Computed values

According to LDA, a neutral lithium vacancy defect (Vac(Li)) (4-fold site) in alpha-LiH2N (I-4) (32-atom cell, from the pure elements) (remark: doubtful: it includes the strain energy of another functional's geometry) has a defect formation energy of 3.89 eV. According to PBE, the CaMn2Pb2 (100) surface (I4/mmm) (4.5 Å film) (remark: not the ground state) has a specific surface energy of 0.61 J/m2. At the PBE+D3(BJ) level, WMo2VS8 (Cm) shows a lattice parameter a of 24.38 Å, a unit cell dimension b of 3.150 Å and a c-axis length of 5.460 Å. According to PBE, a neutral interstitial hydrogen atom (H(i)) in GeSi2C2Sn (P3m1) (24-atom cell) has a density of electronic states g(E) within roughly 0.4 eV on either side of the Fermi level of 0.084 states/eV per atom. At the PET-MAD-S 1.6 (machine-learned potential) level, MgIn3Pt4Zn4 (Pmm2) shows an average volume per atom of 16.7 A^3/atom. According to HSE06, C substituting for N (next to 3 Mg and 1 Sn) in MgSnN2 (R3m) (1 in 14) (remark: doubtful: the moment doesn't fit the electron count, so bands are partly filled on this k-mesh) has a calculated widest gap in the density of states around EF of 0.679 eV, a calculated ε(lowest unoccupied) − ε(highest occupied) of 0.000 eV, a total spin magnetic moment of the cell of 1.25 μ_B and a largest single-site spin moment (m_max) of 0.478 μ_B. In the lab, undoped MgSnN2 (alloy, Fm-3m) shows a band gap of 2.3 eV. According to PBEsol, the (100) surface of HfO2 (P42/nmc) (3.6 Å film) has a valence band maximum below the vacuum level of 6.13 eV. According to WC, the TiMo (010) surface (Cmmm) (9.2 Å film) (remark: doubtful: it includes the strain energy of another functional's geometry) has a specific surface energy of 2.38 J/m2. According to r2SCAN, the TaWSi4 (100) surface (C2/m) (12.0 Å film) has a vacuum work function of 4.33 eV. According to LDA, the Fe2Si (10-10) surface (P-3m1) (13.6 Å film) (remark: doubtful: it includes the strain energy of another functional's geometry) has a specific surface energy of 3.06 J/m2. According to PBEsol, the Mn2Fe2Co (010) surface (Cm) (4.8 Å film) (remark: doubtful) has a calculated band gap of 0.00 eV. At the optB88-vdW level, the CoPdGe (100) surface (P4/nmm) (7.1 Å film) shows a magnetic moment of 0.25 μB per atom. At the PBE level, ordered Sc0.6In0.4N (C2/m) shows a calculated band gap of 1.43 eV. At the rev-vdW-DF2 level, the TiNbSi2 (010) surface (Immm) (4.5 Å film) shows a density of electronic states g(E) within roughly 0.2 eV on either side of the Fermi level of 0.587 states/eV per atom. According to r2SCAN, In2O3 (Pbcn) has a lattice parameter a of 7.975 Å, a unit cell dimension b of 5.516 Å and a c-axis length of 5.611 Å. In the lab, it shows a = 7.929, b = 5.482, c = 5.59 Å (powder, on the paper's own axes). At the PBE level, the RuNiGe2 (100) surface (P2_1) (14.3 Å film) shows a specific surface energy of 1.40 J/m2.